Computed values

Compound; Space group; measured; Functional; Average volume per atom [Å^3/atom]
CoNi3H8; Pm-3m, no. 221; -; PBEsol; 5.3
zinc-blende tin monocarbide; -; -; HSE06+D3; 15.5
Ta3In5Pb2Bi5; P4/nmm, no. 129; -; r2SCAN; 29.5
zinc diarsenide (ZnAs2); C2221, no. 20; ZnAs2 (P21/c): volume 23.29 Å³/atom (diffraction); r2SCAN; 24.3